| formula | space group | experiment | theory | isotropic aggregate V_S [km s⁻¹] | Θ_D (elastic) [K] |
|---|---|---|---|---|---|
| Ga4SeSTe4 | Cm | - | PET-OMat-S (machine-learned potential) | 1.796 | 188.5 |
| Fe2Na2OSe2 | I4/mmm, #139 | Debye temperature 277 K (polycrystal, calorimetric, T^3 term of low-temperature heat capacity) | DFT-PBEsol | 2.422 | 312.7 |